Calculated properties

Calculations on monoclinic Pb2CN2BrCl (Cm, no. 8) with r2SCAN yield a calculated density of 5.981 g cm⁻³, a nearest-neighbor distance averaged over all atoms of 2.103 Å, a unit-cell edge length a of 9.789 Å, a cell length b of 4.182 Å, a lattice parameter c of 7.791 Å and a β (conventional cell) of 97.29 °.

With LDA (VWN), we obtain for the point defect Va_Bi^{0} (site 2 of 4) in trigonal Bi4Sb2SeTe8 (P3m1, no. 156) (45-atom cell) (remark: doubtful) a net μ_spin per cell of 0.001 μ_B and a highest spin magnetic moment among all atomic sites of 0.000 μ_B.

Calculations on the (11-20) surface of rhombohedral InAl4As4Sb (R3m, no. 160) (6.2 Å film) with PET-OMAD-S+D3(BJ) (machine-learned potential) yield a surface energy per unit area of 0.93 J/m^2.

With PBEsol, we obtain for tetragonal Ta2Ni3 (P4/nmm, no. 129) a DOS near EF (about ±0.4 eV) of 0.522 states/eV per atom.

Calculations on the (1 0 0) surface of tetragonal SrMgPd2Ga (I-4m2, no. 119) (6.3 Å film) with PBEsol yield a vacuum work function of 3.67 eV.

Calculations on the (1 1 0) surface of monoclinic molybdenum diarsenide (C2/m, no. 12) (9.1 Å film) with r2SCAN yield a DOS near EF (about ±0.2 eV) of 0.578 states/eV per atom.

Calculations on orthorhombic Pb8Te7Se (Fmm2, no. 42) with B1WC yield a theoretical bandgap of 0.21 eV.

Calculations on orthorhombic SrGa2Te4 (Cccm, no. 66) with HSE06 yield a theoretical largest energy gap near the Fermi level of 1.182 eV and a theoretical energy gap between occupied and unoccupied states of 1.182 eV. Experimentally, SrGa2Te4 (I4/mcm) has a band gap of 0.93 eV (powder, 295 K, diffuse reflectance).

Calculations on the (1 0 0) surface of monoclinic Pd2AuAg2In2 (C2/m, no. 12) (9.1 Å film) with r2SCAN+D3(BJ)-ATM (remark: doubtful: it includes the strain energy of another functional's geometry) yield a surface energy per unit area of 1.21 J/m^2.

With PBEsol, we obtain for monoclinic MgZnCdS2Se (Cc, no. 9) an average electron effective mass of 0.17 m_0.

With HSE06, we obtain for the point defect Va_Zr^{0} in cubic K2ZrTaO6 (Fm-3m, no. 225) (40-atom cell, from the pure elements) (remark: doubtful: it includes the strain energy of another functional's geometry) a formation enthalpy of 21.59 eV.

With PBEsol, we obtain for the (1 0 0) surface of tetragonal LaCo2SiP (I4mm, no. 107) (3.9 Å film) a DOS near EF (about ±0.2 eV) of 0.563 states/eV per atom and a highest spin magnetic moment among all atomic sites of 0.000 μ_B.

Calculations on the (11-20) surface of In2AlN3 (P-3m1) (9.4 Å film) with HSE06 yield a theoretical minimum direct energy gap of 0.217 eV.

With rigid-ion Morse (force field), we obtain for cubic Ba2TiSnO6 (Fm-3m, no. 225) a mean atomic volume of 13.4 Å³ per atom.

Calculations on the (100) surface of Cr8N (P42/mnm) (12.4 Å film) with PBEsol yield a surface energy per unit area of 3.33 J/m^2.

With TPSS, we obtain for monoclinic HfNbTa6C4 (Cm, no. 8) a DOS near EF (about ±0.4 eV) of 0.430 states/eV per atom.

With HSE06, we obtain for BiSb3Si6S18 (P3) a formation enthalpy of -0.45 eV atom⁻¹.

With revTPSS, we obtain for trigonal ScHf2B6 (P-31m, no. 162) a DOS near EF (about ±0.4 eV) of 0.169 states/eV per atom.

With r2SCAN, we obtain for the point defect N_i^{0} in hexagonal Zr3N2S (P63/mmc, no. 194) (48-atom cell, from the pure elements) a formation enthalpy of 1.86 eV.

Calculations on the point defect Te_Cl in monoclinic Sb4O5Cl2 (P21/c, no. 14) (1 in 8) with HSE06 yield a theoretical largest energy gap near the Fermi level of 1.875 eV, a theoretical energy gap between occupied and unoccupied states of 0.994 eV, a net μ_spin per cell of 1 μ_B and a highest spin magnetic moment among all atomic sites of 0.460 μ_B. Measurements on undoped Sb4O5Cl2 (monoclinic, P21/c) find a band gap of 3.37 eV (powder, UV-vis diffuse reflectance).

With MACE-MPA-0 (machine-learned potential), we obtain for the (11-20) surface of Cd3ZnSTe3 (R3m) (8.8 Å film) a surface energy per unit area of 0.15 J/m^2.

Calculations on a neutral Rb vacancy (17-fold site) in Rb2ZnAsH (P21/m) (30-atom cell) with SCAN+rVV10 yield a net μ_spin per cell of 0.999 μ_B and a highest spin magnetic moment among all atomic sites of 0.134 μ_B.

With LDA, we obtain for UAu2Al2 (Cmme) (remark: not the ground state) a mean atomic volume of 18.6 Å³ per atom.

Calculations on monoclinic Ti2Br4ICl (Pm, no. 6) with HSE06+D3(BJ) yield a theoretical bandgap of 1.51 eV.